At the GGA-PBEsol level, LiAg₃O₂ in No. 72 (ε_biax = +0.75% in the (001) plane) shows a strain energy Es of 0.490 meV/atom and a mean in-plane stress σ∥ (positive = tensile) of 0.993 GPa.
At the GGA-PBEsol level, Li3Ni3TeO8 in R-3m (-2.4% biaxial strain in the (0001) plane) shows a mean atomic volume of 9.4 Å³/atom.
At the GGA-PBEsol level, ordered InP₀.₅Sb₀.₅ in No. 160 shows a density of states at the Fermi level of 0.049 states/eV per atom.
According to GGA-PBE, Li₂CuGaAs₂ in No. 160 (at a pressure of 10 GPa) has a mean atomic volume of 15.4 Å³/atom.
At the r²SCAN level, Co in Fm-3m (spins ferromagnetic) shows a N(E) within ~0.4 eV of EF of 0.738 states/eV per atom, a degree of spin polarisation around EF of -68.14 % and a maximum atom-resolved spin moment of 1.953 Bohr magnetons. In the lab, Co (cubic close-packed (fcc), nanocrystalline, Fm-3m) shows an ordered moment of 1.8 μB (film, 21.6 nm, for Co, 300 K, SQUID magnetometry).
According to GGA-PBEsol, TiMoN in No. 74 (remark: doubtful: the average over energy may be far from the value at the Fermi level itself, and can even change the other way) has a N(E) within ~0.4 eV of EF of 0.577 states/eV per atom.
According to SCAN, Ru₂CoNiAl₄ in No. 65 (-3% biaxial (001) strain at constant perpendicular cell length) has a N(E) within ~0.2 eV of EF of 0.419 states/eV per atom.
At the revPBE+D3(BJ) level, Li₂PbMgP₂O₈ in No. 147 (remark: doubtful: it includes the strain energy of another functional's geometry) shows a heat of formation of -2.27 eV per atom.
According to LDA, open-framework Si (Si24) in No. 63 (remark: without LO-TO splitting) has a maximum zone-center phonon frequency (no LO-TO splitting) of 538 cm^-1. In the lab, Si (Fd-3m) shows a highest zone-centre phonon of 520 cm⁻¹ (Raman scattering).
According to PET-MAD-S 1.6 (machine-learned potential), a nanosheet of C (uniaxially strained in-plane by +1%, normal to a shortest lattice vector) has a frequency of the lowest Γ-point optical mode (negative values denote imaginary frequencies) of 811.7 cm^-1.
According to GGA-PBE, orthorhombic NiGe in Pnma has a mean atomic volume of 13.7 Å³/atom. In experiments on it, the volume is 13.40 Å³/atom (diffraction).
According to PET-OMat-S (machine-learned potential), Ta₃VC₄ in No. 12 has a mean atomic volume of 10.8 Å³/atom.